DFT results

A nanosheet of boron antimonide (BSb) was studied in DFT-PBEsol, where its calculated lowest direct bandgap equals 0.319 eV.
Ag3In3SnSb in Pm (-2.4% biaxial strain in the (010) plane) was studied in PET-OMAD-S (machine-learned potential), where its cell volume per atom equals 22.4 A^3/atom.
Within DFT-r2SCAN, InCu7O4 in C2/m is found to have an electron effective mass m* of 0.19 m₀.
ordered Hf₀.₅Ti₀.₅N in No. 187 ((112̄0)-plane biaxial strain: -3%) was studied in DFT-PBEsol, where its unit-cell edge length a equals 2.975 angstrom, its unit-cell edge length c equals 5.065 angstrom, its mass per unit volume equals 10.63 g/cm³, its mean nearest-neighbour distance equals 2.100 angstrom, its minimum first-shell distance around Hf equals 2.158 angstrom and its d_max from Hf to its first coordination shell equals 2.195 angstrom.
Within MACE-MPA-0 (machine-learned potential), germanium(IV) oxide (GeO₂) in No. 141 (remark: without LO-TO splitting) is found to have a highest optical phonon frequency at Γ of 746 cm⁻¹. When GeO2 (rutile-type, P42/mnm) is measured, the highest zone-centre phonon is 873 cm⁻¹ (300 K, micro-Raman spectroscopy).
SrS in Fm-3m (on the lattice of SrSe) was studied in PBE+D3(BJ), where its calculated electronic band gap equals 3.03 eV. In experiments on unstrained SrS (Fm-3m), the band gap is 4.32 eV (an indirect gap, at an unstated temperature).
Within r2SCAN+D3(BJ), wurtzite InN in P63mc is found to have an arithmetic mean of the Voigt and Reuss shear moduli of 56.56 GPa, an E_VRH of 149.9 GPa, an elastic constant C11 of 225.7 GPa, an elastic constant C12 of 113.2 GPa, an elastic constant C13 of 93.81 GPa and an elastic constant C33 of 230.9 GPa. Experimentally, it has a C12 of 104 GPa (wurtzite, 300 K). Experimentally, InN (P63mc) has a C11 of 225 GPa (film, grazing-incidence inelastic x-ray scattering), a C13 of 108 GPa (film, grazing-incidence inelastic x-ray scattering) and a C33 of 265 GPa (film, grazing-incidence inelastic x-ray scattering).
Within DFT-PBE, a nanosheet of moly disulfide (MoS₂) is found to have an E_vac − E_VBM of 5.92 eV.